DFT results

1. zincblende zinc sulfide, ε_biax = -1% in the (001) plane: DFT (PBEsol) cell volume per atom 19.0 A^3/atom; vs experimental value: unstrained ZnS (F-43m): volume 19.84 Å³/atom (diffraction)
2. CuAl (P-6m2, no. 187): DFT (PBEsol) incompressibility 122 GPa
3. RhNiAg2 (P4/mmm): DFT (PBEsol) magnetization M 0.25 μ_B/atom
4. SnGeSSe (R3m, no. 160): PET-OMat-S (machine-learned potential) incompressibility 34 GPa
5. ordered Na1.5Li0.5O (Pn-3m, no. 224): DFT (PBEsol) effective mass of electrons 0.37 mₑ
6. TiTaMo2 (Fm-3m, no. 225): r2SCAN+SOC mean density of states in a window of roughly ±0.2 eV centred on EF 1.181 states/eV per atom, average Fermi velocity 4.903 10⁵ m/s
7. Ba4Cl5F3 (P-43m, no. 215): DFT (PBEsol) ρ_calc 3.950 g/cc, average nearest-neighbor distance ⟨dNN⟩ 2.964 angstrom, cell length a 6.906 angstrom, average distance from F to its 4 nearest neighbors 2.964 angstrom, average distance from Cl to its 4 nearest neighbors 3.007 angstrom
8. full-Heusler LiPd2Ge, under uniaxial strain of -2% in the [001] direction: DFT (PBEsol) (remark: without LO-TO splitting) ω_max(Γ) 406 cm⁻¹
9. B2 RuZr: DFT (PBEsol) calculated bandgap 0.00 eV
10. Li3As (P63/mmc): DFT (r2SCAN) effective mass of electrons 0.30 mₑ
11. rock-salt SrSe (Fm-3m), +6.75% shear strain between [001] and [110]: DFT (PBEsol) incompressibility 45 GPa; vs experimental value: SrSe (Fm-3m): bulk modulus 45 GPa (powder, high-pressure X-ray diffraction)
12. Nb2IrCu (Pmm2): DFT (r2SCAN) cell volume per atom 15.4 A^3/atom
13. ScAlGaN3 (P3m1, no. 156): DFT (PBE) effective mass of electrons 0.47 mₑ
14. Hf2TaC2N (P-3m1, no. 164): DFT (PBEsol) minimum optical phonon frequency ω_min at the Γ point (imaginary modes negative) 107.1 cm⁻¹, ρab (phonon-limited, 300 K) 14.96 micro-ohm cm, phonon-limited resistivity along the c axis at 300 K 23.23 micro-ohm cm, electron-phonon coupling strength λ 0.514, electron mean free path λ (300 K) 7.323 nm
15. Heusler HfNi2Al (Fm-3m, no. 225): DFT (PBEsol) incompressibility 174 GPa
16. cubic Laves phase SrPd2 (Fd-3m): PET-OMAD-S (machine-learned potential) modulus of rigidity (Hill average) 35.16 GPa, Hill Young's modulus EH 93.37 GPa, elastic tensor component C11 125.1 GPa, elastic tensor component C12 73.01 GPa, elastic tensor component C44 43.00 GPa, Hill-averaged Poisson ratio 0.328